Y2Ge3N4 in Imm2 by r²SCAN -> mass density 5.74 g/cm^3, E_compound − E_competing phases 191 meV per atom, atomisation energy per atom 5.08 eV per atom, density of states at the Fermi energy 0.15 per eV per atom
Sc2CoSrS6 in No. 193 by r²SCAN (remark: the magnetic order is undecided) -> largest atom-resolved magnetic moment 1.14 μ_B, magnetization 0.00 T
Cu4Mn2Ba3As2Te4 in No. 139 by r2SCAN+rVV10 -> mass density 6.46 g/cm^3, atomisation energy per atom 3.95 eV per atom
Sr2MgAlN3 in P212121 by r²SCAN -> net magnetic moment μ 0.00 Bohr magnetons per atom
Ti11BiN11 in No. 139 by r²SCAN -> mass density 6.06 g/cm^3, E_compound − E_competing phases 38 meV per atom, atomisation energy per atom 6.45 eV per atom, density of states at the Fermi energy 0.40 per eV per atom
CrTe in P4/nmm by r2SCAN+rVV10 -> computed band-gap energy 0.00 eV; vs observed: CrTe (B8_1 (NiAs type), P63/mmc): band gap = 0 eV (metallic, no gap)
RhGe4 in P3121 by r²SCAN -> mass density 7.49 g/cm^3, E_compound − E_competing phases 96 meV per atom, atomisation energy per atom 4.32 eV per atom, density of states at the Fermi energy 0.29 per eV per atom; vs observed: density = 7.5 g/cm³ (experimental, not X-ray)
Ir2SnBa4O12 in No. 166 by HSE06 -> computed direct gap E_g^dir 2.16 eV
Zn2Lu2O5 in No. 29 by r²SCAN -> formation enthalpy -2.81 eV per atom
AlMg2AgSe4 in No. 121 by HSE06 -> computed direct gap E_g^dir 2.95 eV
Mg2BPN4 in No. 82 by r²SCAN -> net magnetic moment μ 0.00 Bohr magnetons per atom
MnCo in Pm-3m by r²SCAN -> volume 11.5 Å^3/atom
Fe3O4 in No. 148 by r2SCAN+U -> volume 13.9 Å^3/atom; vs observed: Fe3O4 (Fd-3m): volume = 10.50 Å³/atom (diffraction)
TiAu2Si in No. 63 by r²SCAN -> formation enthalpy -0.37 eV per atom
YTe2 in P4/nmm by r2SCAN+rVV10 -> volume 28.9 Å^3/atom
Ge2N in No. 2 by r²SCAN -> formation enthalpy 0.00 eV per atom